First-principles data

Within r2SCAN meta-GGA, substitutional lanthanum on the strontium site (LaSr) in BiCuSr (space group P4/nmm, no. 129) (1/8 substitution) is found to have a density of states within about 0.4 eV of the Fermi level of 0.187 states/eV per atom.
Within vdW-DF-cx, substitutional gallium on the zinc site (GaZn) (site 3 of 3) in Sr₅Zn₆ (space group C2/m, no. 12) (1/18 substitution) (remark: doubtful: it includes the strain energy of another functional's geometry) is found to have a substitution energy of -0.56 eV.
Within r2SCAN meta-GGA, Ga substituting for Si in Co3Si (space group P63/mmc) (1 in 6) is found to have a lattice constant a of 4.923 Å, a lattice constant c of 4.074 Å, a mean distance from the doped site to its 12 nearest neighbours of 2.498 Å and a change in volume per atom of 5.555 %.
Within rev-vdW-DF2, the (111) surface of MoZn3 (space group Pm-3m) (8.8 Å film) (remark: doubtful: it includes the strain energy of another functional's geometry) is found to have a surface energy of 1.97 J/m2.
alpha-molybdic anhydride was studied in SCAN0, where its calculated widest gap near the Fermi level equals 4.256 eV and its calculated gap between filled and empty levels equals 4.256 eV. Experimentally, MoO3 (Pnma) has a band gap of 3.2 eV (orthorhombic alpha-MoO3).
RuTi₅ (110) (space group P4/mmm, no. 123) (4.3 Å thick film) was studied in SevenNet-0 (machine-learned potential), where its surface energy equals 1.44 J/m2.
Within N12, PbCdSn2Te4 (space group C2/m) (remark: doubtful: the gap is so narrow that the bands may be crossed or inverted) is found to have a calculated smallest direct gap of 0.684 eV.
Within DFT-LDA, substitutional lead on the indium site (PbIn) (site 1 of 3) in Al₂As₇In₅ (space group I-4m2, no. 119) (1/10 substitution) (remark: doubtful: it includes the strain energy of another functional's geometry) is found to have a substitution energy of 1.07 eV.
Li substituting for Zn (site 2 of 2) in CaZn (space group P63/mmc) (1 in 16) was studied in MACE-MPA-0 (machine-learned potential), where its substitution energy equals 0.63 eV.
A neutral Cl vacancy in K4MnCl6 (space group Im-3m) (44-atom cell) was studied in r2SCAN meta-GGA, where its net spin moment of the cell equals 19 μB and its largest spin moment on one atom equals 4.573 μB.
Within HSE06 hybrid DFT, Co₅Fe (space group P-3m1, no. 164) is found to have a net magnetic moment of 2.16 μB/atom.
Within GGA-PBEsol, substitutional molybdenum on the manganese site (MoMn) in Ga₂Mn (space group P4/mmm, no. 123) (with 25% molybdenum) is found to have a density of states within about 0.4 eV of the Fermi level of 0.428 states/eV per atom, a spin polarisation near the Fermi level of -13.42 %, a net spin moment of the cell of 3.447 μB and a largest spin moment on one atom of 1.957 μB.
Within GGA-PBEsol, substitutional silver on the palladium site (AgPd) (11-fold site) in Ge₂Pd₇Sn (space group Fmmm, no. 69) (1/21 substitution) is found to have a density of states within about 0.4 eV of the Fermi level of 0.341 states/eV per atom.
The (100) surface of Pt4CuAl3 (space group Fmmm) (7.9 Å film) was studied in PET-OMAD-S (machine-learned potential), where its surface energy equals 1.73 J/m2.
Within GGA-PBEsol, a neutral Ti-on-Ta antisite in Ti5TaSb2 (space group P-4m2) (32-atom cell) is found to have a density of states within about 0.4 eV of the Fermi level of 1.393 states/eV per atom.
Within DFT-LDA, substitutional chlorine on the iodine site (ClI) (2-fold site) in Bi₆I₁₂PbPt (space group R-3, no. 148) (1/24 substitution) (remark: doubtful: it includes the strain energy of another functional's geometry) is found to have a substitution energy of -0.28 eV.
A neutral cobalt vacancy (VCo) (next to 8 Ga) in Co₄Ga₃Zn (space group P4/mmm, no. 123) (cell size N_atoms = 32) was studied in r2SCAN meta-GGA (remark: doubtful), where its spin polarisation near the Fermi level equals -0.86 %, its net spin moment of the cell equals 0.409 μB and its largest spin moment on one atom equals 1.070 μB.
Within HISS, iridium monoboride (100) (space group P4/nmm, no. 129) (4.3 Å thick film) (remark: doubtful: it includes the strain energy of another functional's geometry) is found to have a surface energy of 2.72 J/m2.
Within HSE06 hybrid DFT, Bi₂MgN₈Sb₂Zn₃ (space group P1, no. 1) is found to have a density of 7.034 g/cm³, a mean distance to the nearest neighbour of 2.042 Å, a lattice constant a of 5.484 Å, a lattice constant b of 5.751 Å, a lattice constant c of 7.440 Å and a mean distance from Mg to its 4 nearest neighbours of 2.118 Å.
MnPd6In (space group P4/mmm) was studied in r2SCAN meta-GGA, where its lattice constant a equals 3.949 Å and its lattice constant c equals 7.895 Å.
Within DFT-LDA, CoNi₂Pt₂Si₄ (11-20) (space group P3m1, no. 156) (3.9 Å thick film) (remark: doubtful: it includes the strain energy of another functional's geometry) is found to have a surface energy of 1.81 J/m2.
Ag₉Cu (space group P4/mmm, no. 123) was studied in DFT-LDA, where its density of states within about 0.2 eV of the Fermi level equals 0.278 states/eV per atom.
Within optB88-vdW, BiCa₂MgSb (010) (space group Cmc2₁, no. 36) (8.7 Å thick film) is found to have an electron affinity of 2.58 eV.
Within GGA-PBEsol, BaZn (11-20) (space group P6₃/mmc, no. 194) (11.5 Å thick film) is found to have a density of states within about 0.2 eV of the Fermi level of 0.794 states/eV per atom.
Hg₃In₂Mg₃TlY₃ (space group Imm2, no. 44) was studied in DFT-LDA, where its density of states within about 0.4 eV of the Fermi level equals 0.330 states/eV per atom.
Substitutional barium on the yttrium site (BaY) in yttrium hexaboride (space group Pm-3m, no. 221) (1/4 substitution) was studied in r2SCAN+rVV10, where its substitution energy equals -0.26 eV.
Substitutional iron on the molybdenum site (FeMo) (site 2 of 3) in Mo₃S₂Se₆W (space group Pmm2, no. 25) (1/6 substitution) was studied in r2SCAN+rVV10, where its calculated gap between filled and empty levels equals 0.000 eV.
Within GGA-PBEsol, substitutional yttrium on the barium site (YBa) in BaCu (space group R-3m, no. 166) (1/14 substitution) is found to have a substitution energy of 0.21 eV.
Within WC, Al₃Pd₂PtZr₃ (10-10) (space group P-62m, no. 189) (6.0 Å thick film) is found to have a density of states within about 0.2 eV of the Fermi level of 0.801 states/eV per atom.
Within HSE06 hybrid DFT, substitutional bismuth on the iron site (BiFe) (site 1 of 2) in alpha-ferrous molybdate (1/4 substitution) is found to have a density of states within about 0.4 eV of the Fermi level of 0.005 states/eV per atom, a net spin moment of the cell of 11 μB and a largest spin moment on one atom of 3.616 μB.
InRh₂U₂ (100) (space group P4/mbm, no. 127) (3.8 Å thick film) was studied in GGA-PBEsol, where its work function equals 3.44 eV.
Within GGA-PBEsol, Al₅Co₆Ta (space group Cmmm, no. 65) is found to have a longitudinal speed of sound in a polycrystal of 6.436 km/s, a transverse speed of sound in a polycrystal of 3.493 km/s and an elastic Debye temperature of 509.6 K.